Calculated properties

When rhombohedral Sb₂S₃ (space group R-3m, #166) (ε_biax = -0.5% in the (0001) plane) is calculated with PET-OMAD-S+D3(BJ) (machine-learned potential), the volume is 22 Å³/atom. Experimentally, unstrained Sb2S3 (Pnma) has a volume of 24.25 Å³/atom (diffraction).
When rhombohedral ZrNbBSi (space group R3m, #160) is calculated with PET-OMat-S (machine-learned potential), the volume is 16 Å³/atom.